CuH (space group P63mc), (10-10) surface, 9.8 Å film by DFT (PBEsol) → calculated minimum direct band gap 1.094 eV
SnCs2Br2I4 (space group I4/mmm), (101) slab, 20.5 Å slab by vdW-DF2 → calculated minimum direct band gap 0.355 eV; vs measured: SnCs2Br2I4 (alloy, Fm-3m): band gap 1.4 eV (film, from diffuse reflectance spectra)
strontium fluoride (SrF2), (111) slab, ~10 Å thick by HSE06 hybrid DFT → calculated minimum direct band gap 8.197 eV
Al3PAsSb (space group Cm) by HSE06@PBE → calculated minimum direct band gap 1.470 eV
HgCdSTe (space group R3m), (11-20) slab, 8.7 Å slab by HSE06 hybrid DFT → calculated minimum direct band gap 1.700 eV
rutile germanium dioxide by DFT (PBEsol) → calculated minimum direct band gap 1.561 eV; vs measured: band gap 4.68 eV (rutile)
Hf3ZrSe8 (space group P2/m) by PBE+D3(BJ) → calculated minimum direct band gap 0.378 eV
boron arsenide (BAs) (space group P6_3/mmc), two-dimensional structure, layer count 2 by rev-vdW-DF2 → calculated minimum direct band gap 0.306 eV; vs measured: bulk BAs (F-43m): smallest direct gap 4.12 eV (298 K, ellipsometry)
Sn2SSe (space group P2_1/m), two-dimensional structure, layer count 2 by PBE0@PBE → calculated minimum direct band gap 1.962 eV
CdBaSbF (space group P4/nmm) by r2SCAN meta-GGA → calculated minimum direct band gap 0.558 eV
arsenic triselenide (As2Se3) (space group P2_1/c), two-dimensional structure, layer count 2 by PBEsol+D3(BJ) → calculated minimum direct band gap 1.245 eV; vs measured: bulk As2Se3 (phase not stated): smallest direct gap 2.0 eV (single crystal, 300 K, optical absorption)
magnesium metasilicate (MgSiO3), (100) slab, ca. 12 Å thick, in the ordered crystal's own setting by DFT (PBEsol) → calculated minimum direct band gap 4.717 eV
SiGe (space group Ama2), (100) slab, 7.8 Å layer with hydrogen surface passivation by GLLB-SC → calculated minimum direct band gap 1.783 eV
rocksalt zinc oxide (space group Fm-3m), (001) slab, 10.7 Å slab by HSE06@PBE → calculated minimum direct band gap 3.790 eV; vs measured: bulk ZnO (P63mc): band gap 3.37 eV (300 K)
ZnPbO2 (space group P4mm) by HSE06 hybrid DFT → calculated minimum direct band gap 3.231 eV
TlCsClI (space group P4mm), (110) slab, 3.4 Å slab by DFT (PBEsol) → calculated minimum direct band gap 2.811 eV